Within PBEsol, zinc-blende GaSb (F-43m) (under an applied pressure of 8 GPa) is found to have a cell parameter a of 5.876 Å, a calculated density of 6.270 g cm⁻³, an average nearest-neighbor distance of 2.544 Å, a shortest Ga–X distance (X in the first shell) of 2.544 Å, a distance from gallium to the furthest atom in its first coordination sphere of 2.544 Å and a volumetric strain of -10.96 %. As measured, GaSb (cubic, F-43m) at ambient pressure has a density of 5.613 g/cm³ (298 K). As measured, GaSb (zincblende, F-43m) at ambient pressure has a = 6.096 Å (300 K).